{"compound": "ordered Hg0.5Zn0.5S", "space_group": "P3m1, no. 156", "system": "Sb_Hg (site 2 of 3), 1 in 9", "method": "PBE", "unit-cell edge length a [Å]": 4.006, "cell parameter along the c axis [Å]": 20.40, "average of the 4 shortest interatomic distances from the doping site [Å]": 2.686, "relative change in mean atomic volume [%]": 0.524}
{"compound": "Hf2TiS6", "system": "2D sheet", "method": "PBEsol", "unit-cell edge length a [Å]": 6.104, "thickness excluding van der Waals radii [Å]": 2.866}
{"compound": "Zr3Mo3Bi2", "space_group": "R32, no. 155", "method": "PBE", "unit-cell edge length a [Å]": 7.659, "cell parameter along the c axis [Å]": 9.405}
{"compound": "rhombohedral Bi2Se3", "space_group": "R-3m", "method": "PBE+D3(BJ)", "unit-cell edge length a [Å]": 4.141, "cell parameter along the c axis [Å]": 28.38, "ρ [g cm⁻³]": 7.741, "⟨d_NN⟩ [Å]": 2.903, "average interlayer spacing [Å]": 9.459, "experiment": "a = 4.14 Å, density = 7.67 g/cm³"}
{"compound": "W2MoTaN4", "space_group": "P3m1", "method": "PBE", "unit-cell edge length a [Å]": 2.879, "cell parameter along the c axis [Å]": 11.57, "ρ [g cm⁻³]": 14.01, "⟨d_NN⟩ [Å]": 2.177, "minimum nearest-neighbour distance [Å]": 2.134}
{"compound": "TiSnS4", "space_group": "P2/m", "method": "PBE+D3(BJ)", "unit-cell edge length a [Å]": 5.583, "b [Å]": 3.524, "cell parameter along the c axis [Å]": 6.247, "ρ [g cm⁻³]": 3.983, "⟨d_NN⟩ [Å]": 2.467, "lattice parameter β (conventional cell) [degrees]": 91.19}
{"compound": "TiPdSi2", "space_group": "Pmc21", "method": "PBEsol", "unit-cell edge length a [Å]": 3.728, "b [Å]": 4.757, "cell parameter along the c axis [Å]": 6.529, "ρ [g cm⁻³]": 6.036, "⟨d_NN⟩ [Å]": 2.441, "minimum nearest-neighbour distance [Å]": 2.434}
{"compound": "Ga6As5Bi", "space_group": "Cm, no. 8", "system": "Si_Ga (site 2 of 6), 1 in 18", "method": "PBE", "unit-cell edge length a [Å]": 13.76, "b [Å]": 4.175, "cell parameter along the c axis [Å]": 11.77, "average of the 4 shortest interatomic distances from the doping site [Å]": 2.441, "relative change in mean atomic volume [%]": 0.165}
{"compound": "selenium (Se)", "space_group": "P3_121, no. 152", "system": "Bi_Se, 1 in 27", "method": "PBE+D3(BJ)", "unit-cell edge length a [Å]": 4.072, "cell parameter along the c axis [Å]": 5.156, "average of the 2 shortest interatomic distances from the doping site [Å]": 2.754, "relative change in mean atomic volume [%]": 0.636}
{"compound": "copper chromium disulfide (CuCrS2)", "space_group": "R3m, no. 160", "method": "PBEsol", "unit-cell edge length a [Å]": 3.460, "cell parameter along the c axis [Å]": 18.10, "experiment": "a = 3.48, c = 18.697 Å (synchrotron powder diffraction)"}
{"compound": "yttrium monochloride (YCl)", "system": "2D sheet", "method": "PBEsol", "unit-cell edge length a [Å]": 3.661, "thickness excluding van der Waals radii [Å]": 6.318}
{"compound": "ordered In0.75Ga0.25As", "space_group": "R3m, no. 160", "system": "Hg_Ga, 1 in 4", "method": "PBE", "unit-cell edge length a [Å]": 4.319, "cell parameter along the c axis [Å]": 42.35, "average of the 4 shortest interatomic distances from the doping site [Å]": 2.678, "relative change in mean atomic volume [%]": 1.116}
{"compound": "ordered In0.5Ga0.5P", "space_group": "Pmn2_1, no. 31", "system": "Fe_Ga, 1 in 8", "method": "r²SCAN", "unit-cell edge length a [Å]": 4.006, "b [Å]": 8.039, "cell parameter along the c axis [Å]": 5.670, "average of the 4 shortest interatomic distances from the doping site [Å]": 2.357, "relative change in mean atomic volume [%]": -0.160}
{"compound": "ScCuS2", "space_group": "P3m1, no. 156", "method": "PBE", "unit-cell edge length a [Å]": 3.755, "cell parameter along the c axis [Å]": 6.025, "ρ [g cm⁻³]": 3.896, "⟨d_NN⟩ [Å]": 2.360, "minimum nearest-neighbour distance [Å]": 2.280, "experiment": "a = 3.733, c = 6.098 Å (trigonal, single crystal)"}
{"compound": "trigonal tellurium", "space_group": "P3_121, no. 152", "system": "Bi_Te, under +1.2% of biaxial strain in the (0001) plane, 1 in 27", "method": "PBE+D3(BJ)", "unit-cell edge length a [Å]": 4.367, "cell parameter along the c axis [Å]": 5.904, "average of the 2 shortest interatomic distances from the doping site [Å]": 2.990, "relative change in mean atomic volume [%]": -0.707}
{"compound": "half-Heusler TaRuSb", "system": "Ir_Ru, 1 in 8", "method": "r²SCAN", "unit-cell edge length a [Å]": 6.160, "average of the 8 shortest interatomic distances from the doping site [Å]": 2.689, "relative change in mean atomic volume [%]": 0.308}